When an ultrathin sheet of monoclinic ordered W0.75Mo0.25S1.75Se0.25 (Pm, #6) (1-layer slab) is calculated with r²SCAN+D3(BJ) (remark: doubtful), the ionisation energy is 5.77 eV. When Mg2Cd2HgS5 (Cm) is calculated with rSCAN, the computed direct band gap is 1.754 eV. When a lead dopant on a tin site (PbSn) in orthorhombic FeZnSnO4 (Imma, #74) (1 of 4 replaced) is calculated with PBEsol, the DOS near EF (about ±0.4 eV) is 0.292 states/eV per atom, the spin polarisation in the vicinity of the Fermi level is -89.95 %, the total spin magnetic moment of the cell is 18 μB and the largest local spin magnetic moment μ_spin is 3.642 μB. When a neutral indium-on-strontium antisite defect (InSr) (5-fold site) in hexagonal Ba2Sr3In5Sn (P-6m2, #187) (33-atom cell, μi = μi(pure element)) is calculated with HSE06 (remark: doubtful: it includes the strain energy of another functional's geometry), the formation energy is 1.35 eV. We ran MN15 on an aluminum dopant on a mercury site (AlHg) in triclinic CuHgF5 (P-1, #2) (1 of 4 replaced) and found that its total spin magnetic moment of the cell is 1 μB and its largest local spin magnetic moment μ_spin is 1.142 μB. When a neutral O vacancy (site 3 of 3) in Sr2TiPbO6 (P21/c) (40-atom cell) is calculated with r²SCAN, the largest host-atom relaxation distance is 0.502 Å. We ran PBEsol on monoclinic NiMn (P2/m, #10) (remark: doubtful) and found that its cell volume per atom is 10.8 A^3/atom. Experiment gives NiMn (P4/mmm) a volume of 11.89 Å³/atom (diffraction). We ran r²SCAN on triclinic Cu3AgGe2S6 (P1, #1) and found that its theoretical density is 4.579 g/cm³, its mean nearest-neighbour distance is 2.262 Å, its cell length a is 6.534 Å, its unit cell dimension b is 6.540 Å, its c is 6.589 Å and its average distance d_avg from Cu to the 4 nearest atoms is 2.292 Å. We ran HSE06 on the (100) surface of monoclinic Y2Al3Si2 (C2/m, #12) (19.8 Å thick film) and found that its work function φ is 3.67 eV. We ran MACE-MPA-0 (machine-learned potential) on tetragonal BaGa3Al (I4mm, #107) and found that its ΔHf is -0.40 eV per atom. We ran PBEsol on an oxygen dopant on a sulfur site (OS) (site 2 of 3) in hexagonal La3CuSiS7 (P6_3, #173) (1 of 14 replaced) and found that its energy of substitution is -1.02 eV. When a neutral H interstitial in Mg14YSc (P4/mmm) (64-atom cell) is calculated with r²SCAN, the largest host-atom relaxation distance is 0.249 Å. We ran r²SCAN on a (001) slab of Hf2Ta3 (thickness ≈ 9 Å, indexed as {433} in the underlying cubic cell, Sc substituted for the outermost Hf) and found that its work function φ is 3.22 eV. We ran SevenNet-l3i5 (machine-learned potential) on the (110) surface of cubic OsAl (Pm-3m, #221) (10.6 Å thick film) and found that its surface energy σ is 2.30 J/m². When the (100) surface of tetragonal La2Ni2In (P4/mbm, #127) (3.8 Å thick film) is calculated with WC (remark: doubtful), the DOS near EF (about ±0.2 eV) is 0.738 states/eV per atom. We ran WC on the (010) surface of orthorhombic Y2Se2Te (Immm, #71) (8.4 Å thick film) and found that its electron affinity χ is 3.75 eV. We ran r²SCAN on tetragonal Pt2NiCu3 (I4_1/amd, #141) and found that its DOS near EF (about ±0.4 eV) is 0.846 states/eV per atom. When a neutral P vacancy (site 1 of 7) in In3GaAl3P7 (Cm) (42-atom cell) is calculated with r²SCANh (remark: doubtful), the total spin magnetic moment of the cell is 1 μB. We ran PBEsol on the (010) surface of monoclinic ordered BeHg0.5Zn0.5Se2 (Cm, #8) (5.8 Å thick film) and found that its ionisation energy is 5.80 eV. When a neutral vacancy on the aluminum sublattice (VAl) (site 1 of 2) in tetragonal ordered Sc0.375Ga0.375Al0.25N (P-4, #81) (calculated in a cell of 32 atoms) is calculated with PBEsol, the total spin magnetic moment of the cell is 1 μB and the largest local spin magnetic moment μ_spin is 0.169 μB. When a sulfur dopant on a phosphorus site (SP) in hexagonal MgNiP (P6_3/mmc, #194) (1 of 8 replaced) is calculated with PBEsol+DMFT, the largest long-lived d-shell local moment in the paramagnetic state is 0.074 μB and the maximum instantaneous local moment of a d shell is 0.942 μB. When a neutral tellurium-on-germanium antisite defect (TeGe) in tetragonal Ba2GeTe2F2 (P-4m2, #115) (calculated in a cell of 28 atoms) is calculated with r²SCAN+SOC, the computed largest Eg near the Fermi energy is 0.629 eV and the computed highest occupied to lowest unoccupied eigenvalue gap is 0.629 eV. When orthorhombic Ca6Pt5Au (Immm, #71) is calculated with MACE-MPA-0 (machine-learned potential), the cell volume per atom is 21.6 A^3/atom. We ran r²SCAN on the (11-20) surface of hexagonal FeCoPt (P-6m2, #187) (8.2 Å thick film) and found that its magnetic moment is 1.79 μB/atom. We ran PBEsol on hexagonal Au3Ag3Al2 (P-62m, #189) and found that its DOS near EF (about ±0.4 eV) is 0.217 states/eV per atom. When the (100) surface of tetragonal NiCu2Al (I-4m2, #119) (5.4 Å thick film) is calculated with r²SCAN, the computed E_gap is 0.00 eV. When rhombohedral Sr2LaSc3Sn2O12 (R3, #146) is calculated with PBEsol, the computed E_gap is 3.67 eV. We ran PBEsol on monoclinic ordered Hf3.5Ti0.5MoIr3 (C2, #5) and found that its DOS near EF (about ±0.4 eV) is 0.462 states/eV per atom and its energy relative to the composition-weighted average of Ti4MoIr3 and Hf4MoIr3 in their I4/mmm forms is 11.48 meV per atom. When the (10-10) surface of trigonal Pd2AgSn2 (P-3m1, #164) (3.9 Å thick film) is calculated with PBEsol, the work function φ is 4.51 eV. We ran r²SCAN on P substituting for O in Li8IrO6 (R-3) (8.33% P) and found that its DOS near EF (about ±0.4 eV) is 0.178 states/eV per atom, its spin polarisation in the vicinity of the Fermi level is 56.69 %, its total spin magnetic moment of the cell is 1 μB and its largest local spin magnetic moment μ_spin is 0.455 μB. We ran r²SCAN on an ultrathin sheet of monoclinic MoVSe4 (Pm, #6) (1-layer slab) and found that its DOS near EF (about ±0.2 eV) is 0.592 states/eV per atom. When Cs2CaSe2 (Ibam) is calculated with HSE06, the cell volume per atom is 42.6 A^3/atom.